When a two-dimensional structure of GaTeCl [#58] (1 layer) is calculated with SCAN, the ionization potential is 6.82 eV.
We ran GGA-PBEsol on a neutral missing silicon atom in Ir7Sc4Si6 [#229] (34-atom cell, from the pure elements) and found that its formation energy is 3.86 eV.
We ran GGA-PBEsol on TiS2 [I-42d] and found that its volume is 24.0 Å³/atom. In the lab, TiS2 (C2/m) shows a volume of 39.12 Å³/atom (diffraction).
When a neutral missing nitrogen atom (site 2 of 8) in GeSi2N4 [#6] (28-atom cell) is calculated with r²SCAN, the theoretical widest gap near the Fermi level is 1.003 eV and the theoretical gap between filled and empty levels is 0.276 eV.
We ran GGA-PBE on the (0 0 1) face of NbTa2Ge6 [#21] (13.6 Å film) and found that its density of states within about 0.2 eV of the Fermi level is 0.654 states/eV per atom.
When Bi2GaIn [#115] is calculated with PBE+D4, the mean Fermi velocity is 6.755 10⁵ m/s.
We ran GGA-PBEsol on the (0 1 0) face of V2MgO6 [#12] (5.2 Å film) and found that its ionization potential is 7.66 eV.
We ran GGA-PBEsol on a neutral Ta vacancy (site 2 of 2) in Hf2Ta3C5 [Immm] (30-atom cell, from the pure elements) and found that its formation energy is 5.54 eV.